DFT results

When TaCoNi in Imma, no. 74 is calculated with PBE, the crystal density is 12.92 g/cm^3, the formation energy with respect to competing phases is 70 meV per atom, the cohesive energy of the solid is 6.21 eV/atom and the total DOS at the Fermi energy is 0.90 per eV per atom.
We ran r2SCAN on Na4Mn2P2O in I4mm and found that its crystal density is 2.94 g/cm^3, its formation energy with respect to competing phases is 128 meV per atom and its cohesive energy of the solid is 3.08 eV/atom.
We ran HSE06 on Li2Al3O5 in P-3m1, no. 164 and found that its theoretical Eg is 0.00 eV.
When TlCu2O4 in C2/c, no. 15 is calculated with r2SCAN, the largest altermagnetic band splitting is 0.34 eV, the average altermagnetic spin splitting is 0.085 eV and the energy gain of the most stable altermagnetic configuration over the lowest non-altermagnetic one is 2.4 meV per magnetic atom.
We ran r2SCAN on KEuTa2O6 in Fm-3m and found that its magnetic moment per atom is 0.70 Bohr magnetons per atom.
We ran r2SCAN+rVV10 on Cu2PdBr4 in C2/m, no. 12 and found that its atomic volume is 23.8 Å³ per atom.
In the lab, CaCO3 (R-3c) shows a volume of 12.27 Å³/atom (diffraction). We ran PBE on CaCO3 in R32, no. 155 and found that its atomic volume is 12.8 Å³ per atom.
When MnPdF6 in P21/c is calculated with r2SCAN+U, the theoretical Eg is 1.60 eV.
Experiment gives LiMnO2 (Pmmn) an ordered moment of 3.69 μB (for Mn, 11 K, neutron powder diffraction). We ran r2SCAN on LiMnO2 in C2, no. 5 and found that its largest site-resolved magnetic moment is 3.54 μB, its μ0M is 1.32 T, its abs(P(EF)) is 100 % and its energy gain of the FM state over the most stable alternative spin configuration is 7 meV per magnetic atom.
When Na13Ca2U2P3 in P-3m1, no. 164 is calculated with r2SCAN, the formation energy from the elements is -0.41 eV/atom.
We ran r2SCAN+U on MnTeO3 in Cc, no. 9 and found that its magnetic moment per atom is 0.00 Bohr magnetons per atom.
We ran r2SCAN on CoRhGe in Cmcm, no. 63 and found that its crystal density is 9.92 g/cm^3, its formation energy with respect to competing phases is 112 meV per atom, its cohesive energy of the solid is 4.94 eV/atom and its total DOS at the Fermi energy is 0.56 per eV per atom.
We ran r2SCAN on Li4PbO4 in Cmcm, no. 63 (element: Li) and found that its E_bind (least tightly bound Li atom) is 4.87 eV, its extraction voltage of the most weakly bound Li atom is 4.87 V, its partial atomic volume of the most easily extracted lithium atom is -3.0 Å3 and its ΔM_tot of the cell on removal of one Li atom is 1 μB.
In experiments on As2S3 (amorphous), the optical gap is 2.4 eV (Tauc gap, bulk glass, approximate). When As2S3 in P63cm, no. 185 is calculated with HSE06, the theoretical Eg is 2.06 eV.
We ran r2SCAN on SrAl2O4 in Pc and found that its magnetic moment per atom is 0.00 Bohr magnetons per atom.
We ran r2SCAN on CuZrF6 in I4/m (remark: the magnetic order is undecided) and found that its magnetic moment per atom is 0.00 Bohr magnetons per atom.
We ran r2SCAN on YbHBr in P4/nmm, no. 129 and found that its magnetic moment per atom is 0.00 Bohr magnetons per atom.
When TlDyTe4 in P4/nbm, no. 125 is calculated with r2SCAN, the atomic volume is 33.7 Å³ per atom.
When CaAuIn in P-62m, no. 189 is calculated with r2SCAN, the magnetic moment per atom is 0.00 Bohr magnetons per atom.
We ran r2SCAN on SmAu4Cd3 in Im-3m, no. 229 and found that its atomic volume is 20.6 Å³ per atom.
We ran r2SCAN+rVV10 on Sc4I3Cl3 in Cm, no. 8 and found that its atomic volume is 29.4 Å³ per atom.
When Lu3InO in Pm-3m is calculated with PBE, the formation energy from the elements is -1.28 eV/atom.
When Sc2OS in P63/mmc is calculated with PBE, the magnetic moment per atom is 0.00 Bohr magnetons per atom.
When K3Na2Mn2I9 in R3, no. 146 is calculated with r2SCAN, the largest site-resolved magnetic moment is 4.43 μB, the μ0M is 0.15 T and the energy gain of the FM state over the most stable alternative spin configuration is 0.0 meV per magnetic atom.